According to GGA-PBEsol, AsNb$_{4}$O$_{16}$P$_{3}$ in P1, no. 1 has a density of 4.236 g/cm³, a mean distance to the nearest neighbour of 1.762 Å, a lattice constant a of 4.917 Å, a lattice constant b of 5.397 Å, a lattice constant c of 11.75 Å and a mean distance from As to its 3 nearest neighbours of 1.889 Å.
At the GGA-PBEsol level, Ba$_{2}$CoCuO$_{6}$ (barium cobalt copper oxide) in P$\bar{3}$m1, no. 164 shows a density of 6.206 g/cm³, a mean distance to the nearest neighbour of 2.062 Å, a lattice constant a of 5.620 Å, a lattice constant c of 4.824 Å, a mean distance from Co to its 6 nearest neighbours of 1.867 Å and a mean distance from Cu to its 6 nearest neighbours of 1.928 Å.
Measurements on CoMnO3 (R-3) find a = 4.933, c = 13.71 Å (ilmenite, 298 K). At the GGA-PBE level, ilmenite-type CoMnO$_{3}$ (remark: not the ground state) shows a density of 5.501 g/cm³, a mean distance to the nearest neighbour of 1.932 Å, a lattice constant a of 4.932 Å, a lattice constant c of 13.92 Å and a mean distance from Co to its 6 nearest neighbours of 2.076 Å.
At the GGA-PBEsol level, MgHfO$_{3}$ (magnesium hafnium oxide) in C2/m, no. 12 shows a density of 6.746 g/cm³, a mean distance to the nearest neighbour of 1.961 Å, a lattice constant a of 12.91 Å, a lattice constant b of 3.214 Å, a lattice constant c of 6.167 Å and a β of the conventional cell of 105.3 °.
At the r²SCAN level, Al$_{3}$B$_{2}$N$_{8}$Sc$_{3}$ in Pm, no. 6 shows a density of 3.374 g/cm³, a mean distance to the nearest neighbour of 1.785 Å, a lattice constant a of 5.605 Å, a lattice constant b of 3.161 Å, a lattice constant c of 9.707 Å and a β of the conventional cell of 90.07 °.
At the GGA-PBEsol level, BaMnO$_{6}$SrTi in Pmmm, no. 47 shows a density of 5.990 g/cm³, a mean distance to the nearest neighbour of 2.087 Å, a lattice constant a of 3.907 Å, a lattice constant b of 5.476 Å, a lattice constant c of 5.491 Å and a mean distance from Sr to its 12 nearest neighbours of 2.732 Å.
In experiments on Zn2Zr (Fd-3m), the density is 7.16 g/cm³ (cubic) and a = 7.397 Å (diffraction). At the GGA-PBE level, C15 Zn$_{2}$Zr shows a density of 7.273 g/cm³, a mean distance to the nearest neighbour of 2.767 Å, a lattice constant a of 7.401 Å and a mean distance from Zn to its 6 nearest neighbours of 2.617 Å.
According to GGA-PBEsol, C$_{4}$NbSi$_{2}$Ta in P$\bar{4}$2m, no. 111 has a density of 6.413 g/cm³, a mean distance to the nearest neighbour of 1.962 Å, a mean distance from Nb to its 4 nearest neighbours of 2.077 Å and a mean distance from Ta to its 4 nearest neighbours of 2.074 Å.